Computed values

[LDA] Pd2GaAl2 [P-3m1, #164]: atomic volume = 15.5 A^3/atom
[PBEsol] Ba3Au2Zn2As4 [P-3m1]: atomic volume = 25.4 A^3/atom
[PET-OMAD-S (machine-learned potential)] ordered Cd0.5Zn0.5S [P3m1, #156]: atomic volume = 21.9 A^3/atom
[PET-MAD-S 1.6+D3(BJ) (machine-learned potential)] AlTe [P-3m1]: atomic volume = 31.0 A^3/atom
[HSE12+SOC] ordered CsK0.5Rb0.5PtC2 [Cm, #8]: atomic volume = 27.6 A^3/atom
[PBEsol] SrPb2SnTe4 [P2/m, #10]: atomic volume = 33.7 A^3/atom
[PBEsol] MgGa2GeN4 [I-42m, #121]: atomic volume = 11.6 A^3/atom
[r2SCAN] AgCu6Ge [P-6m2]: atomic volume = 12.6 A^3/atom
[TM] ordered Ga0.5Al0.5P [P-4m2, #115]: atomic volume = 20.2 A^3/atom
[PET-OMat-S (machine-learned potential)] CsSnTeS2 [P1, #1]: atomic volume = 38.9 A^3/atom
[HISS] HfFeIrTl [F-43m, #216]: atomic volume = 16.3 A^3/atom
[MACE-MPA-0 (machine-learned potential)] Cd4ZnS4Se [R3m]: atomic volume = 25.8 A^3/atom
[PBEsol] SrAl2C2 [P-3m1, #164]: atomic volume = 13.9 A^3/atom
[HSEsol] CoNi2Ga [P4/mmm], -3% uniaxial strain along [001]: atomic volume = 11.1 A^3/atom
[HSE06] Al4BAs3Sb2 [R3m, #160]: atomic volume = 23.6 A^3/atom
[r2SCAN] Ca3S2Te [P-3m1, #164], (0001) biaxial strain, ε = -1.5%: atomic volume = 25.6 A^3/atom
[PET-OMat-S (machine-learned potential)] Ta4Rh3Au5 [Cm, #8]: atomic volume = 16.7 A^3/atom
[r2SCAN] CsAuCdSe2 [Cmme]: atomic volume = 31.4 A^3/atom
[r2SCAN] ordered Mg0.8Zn0.2S0.6Se0.4 [R3m, #160]: atomic volume = 23.4 A^3/atom
[r2SCAN] Ruddlesden-Popper Sr3Fe2O6 (remark: not the ground state): atomic volume = 13.8 A^3/atom
[r2SCAN] lanthanum tantalate [I41/a, #88], (001) biaxial strain, ε = +1.2%: atomic volume = 14.3 A^3/atom; vs lab value: unstrained LaTaO4 (Cmc21): volume = 13.61 Å³/atom (diffraction)
[LDA] SnPbGe2CSi3 [Pm, #6]: atomic volume = 20.8 A^3/atom
[PBEsol] ordered In1.5Al0.5O3 [P-6m2, #187], under uniaxial strain of +0.8% in the [11-20] direction: atomic volume = 12.2 A^3/atom
[LDA] Na3ScO3 [Pm-3m, #221]: atomic volume = 12.1 A^3/atom